DFT results

With DFT (r2SCAN), we obtain for Ba₂LiSn₆ (space group Cmmm) an atomic volume of 31.9 A^3/atom.

Calculations on Al₄O₇Sr (space group C2/c) with DFT (r2SCAN) yield an aa component of the lattice thermal conductivity tensor at 600 K (BTE with r2SCAN force constants) of 3.90 W m⁻¹ K⁻¹, a lattice thermal cond. κ_latt ∥ b (T = 600 K, r2SCAN, Boltzmann eq.) of 3.83 W m⁻¹ K⁻¹, a c-axis phonon thermal conductivity κ_ph at T = 600 K (Boltzmann transport equation, r²SCAN meta-GGA) of 5.87 W m⁻¹ K⁻¹, a Λ at κ_cum/κ_L = 0.5 (r2SCAN phonon BTE, 600 K) of 18.8 nm, an isotopically pure average lattice thermal conductivity at 600 K (r2SCAN, BTE) of 4.56 W m⁻¹ K⁻¹ and a four-phonon scattering fraction for heat-carrying modes at 600 K from the Boltzmann transport equation with r2SCAN of 11.0 %.

With derived from AMSET without the carriers' screening of phonons (r2SCAN's bands fitted to HSE06's, with spin-orbit coupling), and from the phonons' Boltzmann equation (r2SCAN), we obtain for GaLa₃O₆ (space group Cmc2₁) a maximum n-type thermoelectric figure of merit at 900 K (κ_L scaled from 300 K) of 0.0733.

Calculations on Ti8ON3 (space group C2/m) with DFT (r2SCAN) yield a B_0 of 191 GPa.

With DFT (r2SCAN), we obtain for Al₃GeW₂ (space group P1) a calculated VBM–CBM gap of 0.00 eV.

With phonons alone in r2SCAN, at 300 K, we obtain for CEr₃Se₂ (space group P3̄m1) a r2SCAN electron mean free path at 300 K of 7.4 nm.

Calculations on Sc₆Se₂Te (space group P2₁/c) with DFT (r2SCAN) yield an atomic volume of 22.9 A^3/atom.

With DFT (r2SCAN), we obtain for BiCuTe₂ (space group Pnma) a magnetic moment per atom of 0.00 μB/atom.

Calculations on SiSe (space group Cmc21) with DD-r2SCANH with spin-orbit coupling yield a calculated VBM–CBM gap of 1.11 eV.

Calculations on AlCa₃Sb₃ (space group Pnma) with hybrid DFT (HSE06) yield a calculated VBM–CBM gap of 0.80 eV. Measurements on AlCa3Sb3 (Pnma) find a band gap of 0.65 eV.

Calculations on CdCu₄S₈Sn₂Zn (space group P4̄2m) with HSE06 with independent particles yield a HSE06 high-frequency dielectric constant in the independent-particle approximation of 6.65 and an optical absorption coefficient at 248 nm (HSE06 bands) of 46.33 per μm.

With DFT (r2SCAN), we obtain for B2 SY an atomic volume of 19.9 A^3/atom. When SY (Fm-3m) is measured, the volume is 20.65 Å³/atom (diffraction).

Calculations on AlN₂Y (space group Pna2₁) with r2SCAN with independent particles and HSE06's gap yield a V-number of 22.7, a variation of the optical absorption onset with polarisation of 0.13 eV, an independent-particle electronic dielectric constant of 5.06, a theoretical maximum solar cell efficiency for a film 500 nm thick of 0.1 % and an optical absorption coefficient α at 589 nm of 0.00 per μm.

With perturbation theory (r2SCAN), we obtain for AgAlCdTe₃ (space group Cm) an ion-clamped dielectric constant passed to AMSET of 7.7.

With DFT (r2SCAN), we obtain for Be2Si2AsP3 (space group C2) a heat of formation of -0.41 eV/atom.

With B3LYP, we obtain for BeMgP₄Sn₂ (space group I4̄) a calculated direct gap E_g^dir of 2.17 eV, a calculated band gap including spin-orbit coupling of 2.11 eV, a density of 3.56 g/cm3 and an energy above the convex hull of competing phases of 41 meV atom⁻¹.

With DFT (r2SCAN), we obtain for InNb (space group P4/mmm) a G-modulus of 40 GPa and a tensile modulus of 109 GPa.

With DFT (r2SCAN), we obtain for double perovskite O₆ScSr₂Ta (space group P2₁/c) a highest principal lattice thermal conductivity (LTC) at 300 K from an r2SCAN phonon BTE calculation of 3.54 W m⁻¹ K⁻¹.

Calculations on the (331) HfIr₂Zn surface (space group Fm3̄m) with DFT (r2SCAN) yield a surface energy per unit area of 2.52 J/m².

With DFT (r2SCAN), we obtain for Hf₂MgN₃ (space group Pnma) a smallest eigenvalue of the plasma frequency tensor of 4.27 eV, a median-to-maximum ratio of the plasma frequencies along the three principal axes of 0.74, a flat-surface absorptance averaged over the solar spectrum of 45 %, a light transmittance τ_v of a layer of thickness 10 nm under daylight illumination of 83 %, a −Re(ε)/Im(ε) at a wavelength of 633 nm of 0.89 and a R(633 nm) of 50 %.

With r2SCANh, we obtain for CdCN2 (space group R-3m) a calculated VBM–CBM gap of 3.52 eV.

Calculations on Ag₂O₆Sr₃ (space group I4/mmm) with hybrid DFT (HSE06) (remark: the magnetic order is undecided) yield a magnetic moment per atom of 0.00 μB/atom.

Calculations on wolframite-type MnMoO₄ with r2SCAN+U yield a Debye-averaged speed of sound of 3.06 km/s, a maximum sound velocity over all directions of 7.24 km/s, a lowest elastic wave velocity along any direction of 1.33 km/s, a longitudinal acoustic impedance of the polycrystalline aggregate of 30.8 MRayl and a Cahill's glass limit of the phonon thermal conductivity at 300 K of 1.07 W m⁻¹ K⁻¹.

Calculations on As₇K₂Ni₁₂ (space group P6̄) with DFT (r2SCAN) yield a heat of formation of -0.27 eV/atom.